[PBE+D4] CsCl-type CsAu (space group Pm-3m): theoretical energy band gap = 1.0 eV; vs measured: optical gap 2.6 eV (optical absorption)
[DFT-PBE] Ag3Cu2NiSn2 (space group No. 6): atomic volume = 17 Å³/atom
[DFT-r2SCAN] ordered Si0.5Ge0.375Sn0.125 (space group No. 8), +2.4% uniaxial strain along [010], other dimensions held: theoretical energy band gap = 0.4 eV
[SevenNet-0+D3(BJ) (machine-learned potential)] gallium monosulfide (space group No. 166): total energy with respect to the P63/mmc structure = 2.50 meV atom⁻¹
[DFT-PBE] RhCo (space group No. 166): near-Fermi-level density of states (DOS, window half-width ≈ 0.4 eV) = 1.453 states/eV per atom, largest single-site spin moment (m_max) = 1.736 Bohr magnetons
[PET-OMat-S (machine-learned potential)] SnBi (space group No. 166): total energy with respect to the Cmce structure = 49.36 meV atom⁻¹
[Tersoff (force field)] ordered Ge0.2Si0.8 (space group No. 160), +1.5% biaxial strain in the (0001) plane, other dimensions held: strain energy per atom = 6.488 meV atom⁻¹, average in-plane stress (tensile positive) = 3.272 GPa
[DFT-PBEsol] MnFeCr4S8 (space group No. 216), -3% uniaxial strain along [110], other dimensions held (remark: not the ground state): total magnetic moment per atom = 1.4 μB/atom